DFT results

Calculations on Cu2TiWO6 in R-3, #148 with PET-MAD-S 1.6 (machine-learned potential) yield a C44 of 96.73 GPa, a Poisson's ratio from the Hill-averaged bulk and shear moduli of 0.329, a longitudinal sound speed in the polycrystalline material of 6.663 km s⁻¹, a transverse acoustic velocity vT in polycrystalline form of 3.361 km s⁻¹ and an elastic-constant Debye temperature TD of 514.1 K.
In the lab, Sn (I41/amd) shows a Poisson's ratio of 0.36, a longitudinal speed of sound of 3.32 km/s (298 K) and a transverse speed of sound of 1.67 km/s (298 K). In the lab, Sn (body-centred tetragonal, I41/amd) shows a Knoop hardness of 7 kgf/mm². In the lab, Sn (metallic, I41/amd) shows a Debye temperature of 200 K. With vdW-DF-cx, we obtain for hexagonal diamond Sn in P6_3/mmc, #194 a C44 of 17.03 GPa, a Poisson's ratio from the Hill-averaged bulk and shear moduli of 0.275, a hardness (Vickers, empirical estimate) of 3.241 GPa, a longitudinal sound speed in the polycrystalline material of 3.547 km s⁻¹, a transverse acoustic velocity vT in polycrystalline form of 1.976 km s⁻¹ and an elastic-constant Debye temperature TD of 198.7 K.
Calculations on In2Te5 in I4/m, #87 with PET-OMat-S (machine-learned potential) yield a C44 of 16.19 GPa, a Poisson's ratio from the Hill-averaged bulk and shear moduli of 0.140, a longitudinal sound speed in the polycrystalline material of 2.475 km s⁻¹, a transverse acoustic velocity vT in polycrystalline form of 1.601 km s⁻¹ and an elastic-constant Debye temperature TD of 157.1 K.
Calculations on YScGa2O6 in R3 with MACE-MPA-0 (machine-learned potential) yield a C44 of 58.61 GPa, a Poisson's ratio from the Hill-averaged bulk and shear moduli of 0.319, a longitudinal sound speed in the polycrystalline material of 6.897 km s⁻¹, a transverse acoustic velocity vT in polycrystalline form of 3.554 km s⁻¹ and an elastic-constant Debye temperature TD of 522.5 K.
Calculations on NiAgCu2 in R3m, #160 with MACE-MPA-0 (machine-learned potential) yield a C44 of 38.31 GPa, a Poisson's ratio from the Hill-averaged bulk and shear moduli of 0.340, a longitudinal sound speed in the polycrystalline material of 4.499 km s⁻¹, a transverse acoustic velocity vT in polycrystalline form of 2.216 km s⁻¹ and an elastic-constant Debye temperature TD of 312.1 K.
With MACE-MPA-0 (machine-learned potential), we obtain for NbTa2C2Si in P-3m1, #164 a C44 of 51.83 GPa, a Poisson's ratio from the Hill-averaged bulk and shear moduli of 0.341, a longitudinal sound speed in the polycrystalline material of 5.002 km s⁻¹, a transverse acoustic velocity vT in polycrystalline form of 2.455 km s⁻¹ and an elastic-constant Debye temperature TD of 346.7 K.
Calculations on ScInAl2O6 in R3 with SevenNet-0 (machine-learned potential) yield a C44 of 80.57 GPa, a Poisson's ratio from the Hill-averaged bulk and shear moduli of 0.284, a longitudinal sound speed in the polycrystalline material of 7.573 km s⁻¹, a transverse acoustic velocity vT in polycrystalline form of 4.161 km s⁻¹ and an elastic-constant Debye temperature TD of 634.4 K.
In experiments on C (cubic, Fd-3m), the transverse speed of sound is 12.304 km/s (0 K). In experiments on C (diamond), the Debye temperature is 2230 K (low temperature limit). In experiments on C (diamond, Fd-3m), the Poisson's ratio is 0.07 (CVD), the Knoop hardness is 7000 kgf/mm² (natural) and the longitudinal speed of sound is 18.2 km/s (natural diamond). With MACE-MPA-0+D3(BJ) (machine-learned potential), we obtain for bct C in I4/mmm, #139 a C44 of 398.6 GPa, a Poisson's ratio from the Hill-averaged bulk and shear moduli of 0.173, a hardness (Vickers, empirical estimate) of 53.69 GPa, a longitudinal sound speed in the polycrystalline material of 16.35 km s⁻¹, a transverse acoustic velocity vT in polycrystalline form of 10.28 km s⁻¹ and an elastic-constant Debye temperature TD of 1862 K.
Calculations on CaZnO2 in P-4m2, #115 with SevenNet-l3i5 (machine-learned potential) yield a C44 of 31.64 GPa, a Poisson's ratio from the Hill-averaged bulk and shear moduli of 0.384, a longitudinal sound speed in the polycrystalline material of 5.789 km s⁻¹, a transverse acoustic velocity vT in polycrystalline form of 2.512 km s⁻¹ and an elastic-constant Debye temperature TD of 342.8 K.
Calculations on NaCl-type ScBi with RPBE yield a C44 of 19.53 GPa.
Calculations on In3NPAs in P3m1 with PET-MAD-S 1.6 (machine-learned potential) yield a C44 of 25.85 GPa.
Calculations on Co2Cu3Al2 in R3m, #160 with EAM (force field) yield a C44 of 25.77 GPa, a Poisson's ratio from the Hill-averaged bulk and shear moduli of 0.340, a longitudinal sound speed in the polycrystalline material of 4.331 km s⁻¹, a transverse acoustic velocity vT in polycrystalline form of 2.134 km s⁻¹ and an elastic-constant Debye temperature TD of 303.9 K.
Calculations on Fe2Co3Ni in P3m1, #156 with MACE-MPA-0 (machine-learned potential) yield a C44 of 47.32 GPa.
Calculations on Ca3Ag3P2As in P-6 with PBE (remark: doubtful) yield a C44 of 40.59 GPa, a Poisson's ratio from the Hill-averaged bulk and shear moduli of 0.250, a longitudinal sound speed in the polycrystalline material of 4.772 km s⁻¹, a transverse acoustic velocity vT in polycrystalline form of 2.755 km s⁻¹ and an elastic-constant Debye temperature TD of 331.5 K.
Calculations on ordered NaTa0.5Nb0.5O3 in R-3, #148 with SevenNet-l3i5 (machine-learned potential) yield a C44 of 31.50 GPa.
Calculations on ordered W0.5Mo0.5STe in P-6m2, #187 with LDA yield a C44 of 26.14 GPa and a Poisson's ratio from the Hill-averaged bulk and shear moduli of 0.225.
Calculations on ordered Si0.5Ge0.5 in R-3m, #166 (on the lattice of SiSn) with optB88-vdW yield a C44 of 32.04 GPa.
Experimentally, Ge (Fd-3m) has a microindentation hardness of 800 kgf/mm² (single crystal), a longitudinal speed of sound of 5400 m/s (low frequency), a transverse speed of sound of 3.1 km/s (293 K) and a Debye temperature of 375 K (single crystal, from elastic constants, measured elastic constants). Experimentally, Ge (cubic, Fd-3m) has a Poisson's ratio of 0.278. Calculations on 4H-Ge with vdW-DF-cx yield a C44 of 33.72 GPa, a Poisson's ratio from the Hill-averaged bulk and shear moduli of 0.237, a hardness (Vickers, empirical estimate) of 6.092 GPa, a longitudinal sound speed in the polycrystalline material of 4.813 km s⁻¹, a transverse acoustic velocity vT in polycrystalline form of 2.824 km s⁻¹ and an elastic-constant Debye temperature TD of 323.8 K.
Calculations on Zn8S5Se3 in P3m1 with Stillinger-Weber (force field) yield a C44 of 28.11 GPa, a Poisson's ratio from the Hill-averaged bulk and shear moduli of 0.339, a longitudinal sound speed in the polycrystalline material of 5.225 km s⁻¹, a transverse acoustic velocity vT in polycrystalline form of 2.580 km s⁻¹ and an elastic-constant Debye temperature TD of 312.8 K.
Calculations on Al2TeO6 in P42/mnm with MACE-MPA-0 (machine-learned potential) yield a C44 of 128.8 GPa, a Poisson's ratio from the Hill-averaged bulk and shear moduli of 0.262, a longitudinal sound speed in the polycrystalline material of 8.368 km s⁻¹, a transverse acoustic velocity vT in polycrystalline form of 4.755 km s⁻¹ and an elastic-constant Debye temperature TD of 731.9 K.
With PET-OMAD-S (machine-learned potential), we obtain for Ga6As in R-3m, #166 a C44 of 20.88 GPa, a Poisson's ratio from the Hill-averaged bulk and shear moduli of 0.288, a longitudinal sound speed in the polycrystalline material of 3.795 km s⁻¹, a transverse acoustic velocity vT in polycrystalline form of 2.071 km s⁻¹ and an elastic-constant Debye temperature TD of 240.8 K.
With PET-OMat-S+D3(BJ) (machine-learned potential), we obtain for MoSSe in P-3m1, #164 a C44 of 13.23 GPa and a Poisson's ratio from the Hill-averaged bulk and shear moduli of 0.249.
With SevenNet-l3i5 (machine-learned potential), we obtain for ScBi2AlO6 in R3, #146 a C44 of 50.15 GPa, a Poisson's ratio from the Hill-averaged bulk and shear moduli of 0.339, a longitudinal sound speed in the polycrystalline material of 5.327 km s⁻¹, a transverse acoustic velocity vT in polycrystalline form of 2.627 km s⁻¹ and an elastic-constant Debye temperature TD of 369.9 K.
With SevenNet-l3i5 (machine-learned potential), we obtain for GeSi11 in P3m1 a C44 of 42.72 GPa, a Poisson's ratio from the Hill-averaged bulk and shear moduli of 0.278, a hardness (Vickers, empirical estimate) of 7.076 GPa, a longitudinal sound speed in the polycrystalline material of 7.731 km s⁻¹, a transverse acoustic velocity vT in polycrystalline form of 4.284 km s⁻¹ and an elastic-constant Debye temperature TD of 517.6 K.